1. Cl3CoFeI [P1]: GGA-PBEsol volume per atom 28.6 Å³/atom
2. C6H10N2O4 [Ibam], P = 8 GPa: HSE06+D3 volume per atom 6.6 Å³/atom [measured: C6H10N2O4 (Ibam) at ambient pressure: volume 8.17 Å³/atom (293 K, diffraction)]
3. Ag2Cd3Sn [C2/m]: optB88-vdW volume per atom 21.3 Å³/atom
4. As4Ga2Sr3 [C2/m], +0.5% uniaxial deformation along [010]: PET-OMAD-S (machine-learned potential) volume per atom 25.7 Å³/atom